Computed values

compound	space group	system	method	magnetization M [μ_B/atom]	observed
MnCo₂Si	Fm3̄m	in the unit cell of MnRh₂Si	r²SCAN	1.3	unstrained MnCo2Si (L2_1 full Heusler, Fm-3m): saturation moment per atom 1.268 μB (4 K, neutron diffraction)
La2MnO4	I4/mmm	-	r²SCAN	0.7	-